Computed values

According to MACE-MPA-0+D3(BJ) (machine-learned potential), Ga5P2As3 (R3m) has a volume of 22 Å³/atom.

According to GGA-PBE, an atomically thin sheet of stannic sulfide has an ionization energy of 6.8 eV.

According to r²SCAN, Cu2InGaO4 (C2/m) (-2% uniaxial strain along [001]) has a mean electron mass of 0.47 m_e.

At the r²SCAN level, cubic caesium lead fluoride (+1% biaxial strain in the (001) plane) shows an energy relative to the unstrained cell of 1.142 meV/atom and a mean in-plane stress, positive in tension of 1.115 GPa.

At the vdW-DF-cx level, SrY2Ta2O9 (I4/mmm) (at 4 GPa) shows a mean electron mass of 0.41 m_e.

At the GGA-PBE level, AlB4N4P (R3m) (+0.75% biaxial strain in the (0001) plane) shows a strain normal to the (0001) plane of -0.221 %.

According to BLYP, AuInSeTe (R3m) has a volume of 35 Å³/atom.

At the GGA-PBEsol level, Al4C2Ge (R3m) (at 4 GPa) shows a density of states within about 0.2 eV of the Fermi level of 0.354 states/eV per atom.

At the GGA-PBEsol level, fcc cobalt metal shows a density of states within about 0.2 eV of the Fermi level of 1.129 states/eV per atom, a mean Fermi velocity of 3.798 10⁵ m/s, a spin polarisation near the Fermi level of -73.58 %, a shear modulus (Hill average) of 117.7 GPa, a Young's modulus (Hill average) of 305.4 GPa and an elastic constant C11 of 349.0 GPa. As measured, it has a Young's modulus of 199.7 GPa (β (fcc), 298 K) and a C11 of 225 GPa (298 K). As measured, Co (P63/mmc) has a shear modulus of 77.47 GPa (polycrystal, averaged literature data, extrapolated to 0 K with empirical linear temperature law).

At the r²SCAN level, Ga4AsSb3 (Cm) (at 1.5 GPa) shows a volume of 27 Å³/atom.

According to MACE-MPA-0 (machine-learned potential), K2TaSbO6 (P4/mmm) has a volume of 13 Å³/atom.

At the r²SCAN+D3(BJ) level, MgZnO2 (P-6m2) (-2.25% biaxial strain in the (10-10) plane, other dimensions held) shows a hole mass (harmonic mean over directions) of 1.001 m_e, an energy relative to the unstrained cell of 12.81 meV/atom and a mean in-plane stress, positive in tension of -8.251 GPa.

According to HSE06, rocksalt thallium monobromide (Fm-3m) has a computed band gap of 2.9 eV. In experiments on TlBr (CsCl type, Pm-3m), the band gap is 2.68 eV.

At the GGA-PBEsol level, SrTi2ZrO6 (P4/mmm) shows a computed band gap of 0.0 eV.

At the GGA-PBE level, Ga5AlN6 (R3) shows a mean electron mass of 0.19 m_e.

According to GGA-PBEsol, yellow-phase rubidium triiodoplumbate (remark: doubtful) has a hole mass (harmonic mean over directions) of 0.829 m_e.

According to rSCAN, alpha-tin(II) oxide (+1.5% biaxial strain in the (001) plane) has a computed band gap of 0.4 eV. When unstrained SnO (P4/nmm) is measured, the band gap is 0.7 eV.

At the PET-OMAD-S (machine-learned potential) level, cesium tetrachloroplatinate(II) (P4/mmm) shows a lowest optical phonon at the zone centre (negative if imaginary) of 52.72 cm⁻¹.

According to GGA-PBEsol, scandium orthotantalate (Pnc2) (+1.6% uniaxial strain along [001], other dimensions held) has a lowest optical phonon at the zone centre (negative if imaginary) of 130.8 cm⁻¹.

According to GGA-PBE, HfSnSe4 (P-4m2) (at 0.5 GPa) has a density of states within about 0.2 eV of the Fermi level of 0.212 states/eV per atom.

At the GGA-PBEsol level, BaLaAlO4 (I4mm) shows an elastic Debye temperature of 463.9 K.

At the PET-OMat-S (machine-learned potential) level, Hg2CrGe2 (Imm2) shows a volume of 23 Å³/atom.

At the PET-OMAD-S (machine-learned potential) level, zinc-blende CdS (F-43m) (-0.5% biaxial strain in the (110) plane) shows an energy relative to the unstrained cell of 0.306 meV/atom and a mean in-plane stress, positive in tension of -0.409 GPa.

At the GGA-PBE level, Fe4PtNi5 (P2/m) (-4.5% biaxial strain in the (100) plane, other dimensions held) shows a net moment of 1.3 μB/atom.

At the GGA-PBEsol level, zincblende boron monophosphide (F-43m) shows a mean electronic relative permittivity of 9.337, a long-wavelength refractive index (mean over directions) of 3.056 and a birefringence (extraordinary less ordinary index) of 0.000. When it is measured, the electronic permittivity is 8.2 (zinc-blende) and the refractive index is 3.1 (zincblende, 300 K).

At the SevenNet-l3i5 (machine-learned potential) level, Sn2TeS (P4/mmm) shows a shear modulus (Hill average) of 20.71 GPa, a Young's modulus (Hill average) of 54.14 GPa, an elastic constant C11 of 73.99 GPa, an elastic constant C12 of 49.63 GPa, an elastic constant C13 of 16.59 GPa and an elastic constant C33 of 108.0 GPa.

According to EAM (force field), Fe5Co4Pt (P4/mmm) (remark: doubtful: it relaxed to a cell whose proportions differ from the given one's by over 8%) has a bulk modulus of 204 GPa.

According to GGA-PBEsol, FeTaO2Te2 (P2/m) has a net moment of 0.0 μB/atom.

At the SevenNet-0 (machine-learned potential) level, an atomically thin sheet of indium(II) selenide (+2.4% biaxial strain in its plane) shows an energy relative to the unstrained cell of 7.361 meV/atom and a mean in-plane stress, positive in tension of 1.374 N/m.

At the GGA-PBEsol level, YVAl6 (Fmm2) shows a density of states within about 0.4 eV of the Fermi level of 0.475 states/eV per atom.

According to WC, Zn4P2S (P4/mmm) has a density of states within about 0.2 eV of the Fermi level of 0.301 states/eV per atom.

According to rev-vdW-DF2, Pd2Se3S (P2_1) (-1% biaxial strain in the (001) plane) has a volume of 21 Å³/atom.